DFT results

tetragonal Sr2FeO3Cl (space group P4/nmm, #129)
functional: r2SCAN+D3(BJ)
volume: 16 Å3/atom
measured: volume = 15.72 Å³/atom (diffraction)

triclinic C3Se8 (space group P-1, #2)
functional: r2SCAN+D3(BJ)
volume: 24 Å3/atom

tetragonal LuCu2O4 (space group I41/a, #88)
functional: r2SCAN meta-GGA
volume: 11 Å3/atom

orthorhombic ordered GeS0.75Se0.25 (space group Pmm2, #25)
functional: r2SCAN+rVV10
volume: 21 Å3/atom

orthorhombic BeHg3STe3 (space group Amm2, #38)
functional: SCAN
volume: 29 Å3/atom

hexagonal ordered HfRhGa0.5Al0.5 (space group P-6m2, #187)
functional: r2SCAN meta-GGA
volume: 16 Å3/atom

monoclinic C5H5BO4 (space group P21/c, #14), -1.2% (001) biaxial strain
functional: r2SCAN+D3(BJ)-ATM
volume: 9 Å3/atom
measured: unstrained C5H5BO4 (P21/c): volume = 10.04 Å³/atom (100 K, diffraction)

tetragonal Ti4Mn3Pd (space group P4/mmm, #123), uniaxial [110] strain of +0.8%
functional: SevenNet-l3i5 (machine-learned potential)
volume: 14 Å3/atom

orthorhombic SrIrNi (space group Imma, #74), uniaxial [100] strain of -0.8%
functional: DFT (PBEsol)
volume: 17 Å3/atom

monoclinic PtBi2 (space group C2/m, #12)
functional: rev-vdW-DF2
volume: 27 Å3/atom
measured: PtBi2 (Pa-3): volume = 25.09 Å³/atom (diffraction)

rhombohedral SrAuS2 (space group R-3m, #166)
functional: DFT-LDA
remark: doubtful: the cell's symmetry or starting geometry may have kept it from a lower structure
volume: 31 Å3/atom

trigonal Pt2In3 (space group P-3m1, #164), uniaxial [0001] strain of -1.5%
functional: PET-OMAD-S (machine-learned potential)
volume: 20 Å3/atom